Simulation summary

Q: What does LDA give for InGaSe2 (indium gallium selenide) in No. 187?
A: The V/N is 26 Å3/atom.

Task: estimate the PBE+D3(BJ) result for GaAlO3 in Cm.
Answer: direction-averaged hole mass mh (harmonic mean) 3.779 m0

Q: What does HSE06@PBE give for a nanosheet of Bi2Sb4Te9 (under an in-plane biaxial strain of +1%)?
A: The calculated smallest direct gap is 1.283 eV.

Q: What does PET-MAD-S 1.6 (machine-learned potential) give for HfCoNiSi2 (hafnium cobalt nickel silicide) in No. 119 (-1.6% isotropic strain within the (001) plane)?
A: The V/N is 13 Å3/atom.

Q: What does PET-OMAD-S (machine-learned potential) give for the Zr-Al compound Zr3Al in No. 223?
A: The formation enthalpy is -0.3 eV/atom.

Task: estimate the LDA result for Ba2CaWO6 (barium calcium tungsten oxide) in No. 87 (-4.5% isotropic strain within the (110) plane) (remark: doubtful).
Answer: effective mass of electrons 0.77 m0

Q: What does HSE06 give for WSe3 (tungsten selenide) in No. 130 (-3% isotropic strain within the (001) plane)?
A: The calculated smallest direct gap is 0.652 eV.

Task: estimate the r²SCAN+D3(BJ)-ATM result for HfZr3O8 (hafnium zirconium oxide) in No. 21 (remark: doubtful).
Answer: direction-averaged hole mass mh (harmonic mean) 1.172 m0

Task: estimate the r²SCAN result for HgZnS2 in Cm (+1.5% uniaxial strain along [010]).
Answer: longest Hg–X distance (X = first-shell neighbor) 2.563 Å and mean transverse normal strain -0.500 %

Q: What does vdW-DF-cx give for InCuO (indium copper oxide) in No. 13 (uniaxial strain ∥ [100]: +4.5%)?
A: The density of states N(E) averaged over approximately EF ± 0.4 eV is 0.243 states/eV per atom.

Task: estimate the HSE06 result for BaSrRu2O6 (barium strontium ruthenium oxide) in No. 44 (+1% isotropic strain within the (001) plane).
Answer: calculated Eg 0.0 eV

Task: estimate the r²SCAN result for MgZnAsCl in No. 156 (remark: doubtful: the cell's symmetry or starting geometry may have kept it from a lower structure).
Answer: V/N 26 Å3/atom

Q: What does PBEsol give for Na6S5O in No. 157 (+1.2% isotropic strain within the (0001) plane)?
A: The V/N is 21 Å3/atom.

Task: estimate the PBEsol result for Pt4GeSi3 in Pmc21.
Answer: density ρ 12.78 g/cm³, average nearest-neighbor distance 2.433 Å, a-axis length 3.621 Å, unit cell dimension b 11.96 Å, lattice parameter c 5.625 Å and average Pt-site bond length (10 nearest neighbors) 2.685 Å

Q: What does LAK give for fluorite-type TiH2?
A: The V/N is 7 Å3/atom.
In experiments on TiH2 (Fm-3m), the volume is 7.42 Å³/atom (diffraction).

Task: estimate the PBEsol result for Cs2AgYCl6 (cesium silver yttrium chloride) in No. 225 (+1% isotropic strain within the (001) plane).
Answer: ⟨ε∞⟩ 3.293, direction-averaged n(0) 1.815 and ne − no 0.011

Task: estimate the PBEsol result for Cd2SSe in No. 166.
Answer: density ρ 6.626 g/cm³, average nearest-neighbor distance 2.743 Å, a-axis length 3.901 Å, lattice parameter c 19.16 Å and average Cd-site bond length (6 nearest neighbors) 2.761 Å

Task: estimate the PW91 result for a nanosheet of TaTiS2Se2 (remark: doubtful: it includes the strain energy of another functional's geometry).
Answer: formation enthalpy -1.0 eV/atom

Q: What does HSEsol give for TaOCl3 in No. 136 (pressurized to 1.5 GPa)?
A: The calculated smallest direct gap is 4.289 eV.

Q: What does SevenNet-l3i5 (machine-learned potential) give for LiAlSn2O6 (lithium aluminum tin oxide) in No. 146?
A: The bulk modulus B0 is 143 GPa.

Q: What does r²SCAN give for TiPdGe (titanium palladium germanide) in No. 189 (-1.5% isotropic strain within the (0001) plane)?
A: The density of states N(E) averaged over approximately EF ± 0.2 eV is 0.489 states/eV per atom, the ΔE vs. the undeformed cell is 4.635 meV per atom and the half-trace of the in-plane stress tensor (compression negative) is -3.172 GPa.

Task: estimate the PBEsol result for Ag2SeBr6 in No. 225 (remark: without LO-TO splitting).
Answer: highest Γ-point phonon frequency 235 cm⁻¹

Task: estimate the PBE result for CaSnF6 in R-3.
Answer: lattice parameter c 14.81 Å, density ρ 3.047 g/cm³ and average nearest-neighbor distance 2.035 Å

Task: estimate the MS2 result for chalcopyrite ZnSiAs2.
Answer: V/N 21 Å3/atom

Q: What does PBEsol give for zinc-blende BP in F-43m?
A: The calculated Eg is 1.1 eV.
Experimentally, it has a band gap of 2.0 eV (300 K).

Q: What does LDA give for Ge3Br2I4 in No. 164 (-1% isotropic strain within the (0001) plane)?
A: The V/N is 31 Å3/atom.

Task: estimate the PBEsol result for the Ag-Cu-Ni-Pb compound Ag3Cu2NiPb2 in No. 38 (lattice fixed to that of Ag3Cu2NiSn2).
Answer: density of states N(E) averaged over approximately EF ± 0.2 eV 0.375 states/eV per atom

Q: What does GW (G0W0@PBE) give for CdHgZn2S4 (cadmium mercury zinc sulfide) in No. 156 (pressurized to 8 GPa)?
A: The calculated Eg is 1.5 eV.

Q: What does PBE give for a nanosheet of ZrNBr?
A: The electron affinity (EA) is 4.7 eV.

Task: estimate the GLLB-SC result for gamma-Ge3N4 in Fd-3m (remark: doubtful).
Answer: direction-averaged hole mass mh (harmonic mean) 1.077 m0

Task: estimate the MACE-MPA-0 (machine-learned potential) result for Mg2Zn3O5 in Cm.
Answer: bulk modulus B0 124 GPa

Task: estimate the PET-MAD-S 1.6 (machine-learned potential) result for WSiC2 in No. 6 (remark: without LO-TO splitting).
Answer: highest Γ-point phonon frequency 903 cm⁻¹